At the PBEsol level, O6 Sn1 Sr2 Ti1 (I4/m) shows a lowest optical phonon frequency at Γ (imaginary shown as negative) of -40.74 cm^-1, an ε<sub>∞</sub> (isotropic average) of 4.983, a direction-averaged n(0) of 2.232 and a birefringence (n<sub>e</sub> − n<sub>o</sub>) of 0.018.
At the PET-OMAD-S+D3(BJ) (machine-learned potential) level, S2 Se4 Sn3 (P3m1) (remark: doubtful: it relaxed to a cell whose proportions differ from the given one's by over 8%) shows a G<sub>VRH</sub> of 22.04 GPa, a modulus of elasticity (Hill average) of 56.49 GPa, a stiffness matrix element C11 of 113.1 GPa, a stiffness matrix element C12 of 38.87 GPa, a stiffness matrix element C13 of 29.30 GPa and a stiffness matrix element C33 of 36.30 GPa.
At the PET-MAD-S 1.6 (machine-learned potential) level, Cd1 Hg1 S3 Zn1 (P3m1) (-1% biaxial strain in the (0001) plane) (remark: without LO-TO splitting) shows an ω<sub>max</sub>(Γ) of 328 cm^-1.
According to PBEsol, K1 La1 O6 Zr2 (I-42m) has a calculated direct band gap of 3.717 eV.
At the PET-OMat-S+D3(BJ) (machine-learned potential) level, TiO2 (P42/nmc) (remark: doubtful: the cell is unstable against strain in DFT) shows a stiffness matrix element C11 of 282.8 GPa, a stiffness matrix element C12 of 309.6 GPa, a stiffness matrix element C13 of 68.24 GPa, a stiffness matrix element C33 of 175.8 GPa and a stiffness matrix element C44 of -129.2 GPa.
At the PBE level, 2H-silver (-0.75% biaxial strain in the (0001) plane) shows a calculated energy gap of 0.00 eV. In the lab, unstrained Ag (Fm-3m) shows a band gap of 0 eV (a metal, no gap).
According to CHGNet 0.3.0 (machine-learned potential), A15 vanadium-gallium (+2.25% shear strain between [110] and [001]) has a total energy per atom referenced to zero strain of 0.599 meV atom⁻¹ and a shear stress of 0.618 GPa.
At the r2SCAN+rVV10 level, tin diselenide (SnSe<sub>2</sub>) (Pa-3) (remark: doubtful: it includes the strain energy of another functional's geometry) shows an energy difference ΔE with respect to the octahedral 1T phase of 238.1 meV atom⁻¹.